{"formula": "hexagonal AlHf2Ti3", "sg": "#187", "xc": "r²SCAN", "magnetization M [μ_B/atom]": 0.13}
{"formula": "tetragonal C2ReU2", "sg": "#139", "xc": "r²SCAN", "V/N [Å3/atom]": 15.0}
{"formula": "corundum-type Ga2O3", "xc": "r2SCAN+rVV10", "elastic shear modulus [GPa]": 106, "Young's modulus E [GPa]": 277, "experiment": "Ga2O3 (R-3c): Young's modulus = 283.4 GPa (film, (0001) face, nanoindentation); Ga2O3 (β, C2/m): shear modulus = 88 GPa (Voigt average from measured single-crystal stiffnesses)"}
{"formula": "tetragonal Cd3K8Li8S11", "sg": "#119", "case": "compare: mixture", "xc": "PBE against the same mixture", "E(compound) − E(competing-phase mixture) in DFT-PBE [meV atom⁻¹]": 38}
{"formula": "cubic CrCsSe2", "sg": "#227", "xc": "GGA-PBE", "largest atomic magnetic moment [μB]": 3.14, "magnetisation μ0M [T]": 0.33, "energetic preference for ferromagnetism over the lowest-lying alternative ordering [meV per magnetic atom]": 44}
{"formula": "tetragonal B2BeS4", "sg": "#82", "xc": "r²SCAN", "density ρ [g cm⁻³]": 2.66, "cohesive energy (E_coh) [eV/atom]": 4.67}
{"formula": "BP3N6", "sg": "P1", "xc": "r²SCAN", "density ρ [g cm⁻³]": 3.14, "formation energy with respect to competing phases [meV atom⁻¹]": 60, "cohesive energy (E_coh) [eV/atom]": 5.06}
{"formula": "rhombohedral C2Gd6O5", "sg": "#166", "xc": "r²SCAN", "V/N [Å3/atom]": 15.4}